Calculated properties

1. CoCu (C2/m): MACE-MPA-0 (machine-learned potential) (remark: without LO-TO splitting) highest zone-center phonon frequency 247 cm⁻¹
2. Li₄GeCS₆ (#8): PET-MAD-S 1.6 (machine-learned potential) (remark: without LO-TO splitting) highest zone-center phonon frequency 975 cm⁻¹
3. rock-salt CaO (Fm-3m): TPSS (remark: without LO-TO splitting) highest zone-center phonon frequency 277 cm⁻¹ [experimental value: highest zone-centre phonon = 311 cm⁻¹]
4. CsYHf2O6 (P4/mmm): PET-OMat-S (machine-learned potential) (remark: without LO-TO splitting) highest zone-center phonon frequency 800 cm⁻¹
5. GaB₃N₂P₂ (#44), +1.6% isotropic strain within the (010) plane: MACE-MPA-0+D3(BJ) (machine-learned potential) (remark: without LO-TO splitting) highest zone-center phonon frequency 1063 cm⁻¹
6. CsBiF6 (R-3): PET-OMAD-S (machine-learned potential) (remark: without LO-TO splitting) highest zone-center phonon frequency 530 cm⁻¹
7. Pd₄HfSi (#59): MACE-MPA-0 (machine-learned potential) (remark: without LO-TO splitting) highest zone-center phonon frequency 289 cm⁻¹
8. ScSb (scandium antimonide) (#225), in the unit cell of ScAs: PET-OMat-S (machine-learned potential) (remark: without LO-TO splitting) highest zone-center phonon frequency 295 cm⁻¹
9. Sc₄In₃N₇ (#160): PET-OMAD-S (machine-learned potential) (remark: without LO-TO splitting) highest zone-center phonon frequency 632 cm⁻¹
10. Tl2As2SnS6 (P-3): DFT (PBE) (remark: without LO-TO splitting) highest zone-center phonon frequency 379 cm⁻¹
11. ordered Na₀.₅Li₀.₅S (#194): PET-OMAD-S (machine-learned potential) (remark: without LO-TO splitting) highest zone-center phonon frequency 468 cm⁻¹
12. Pb₂ZrSnO₆ (#123), in the unit cell of Ba₂ZrSnO₆: DFT (PBEsol) (remark: without LO-TO splitting) highest zone-center phonon frequency 697 cm⁻¹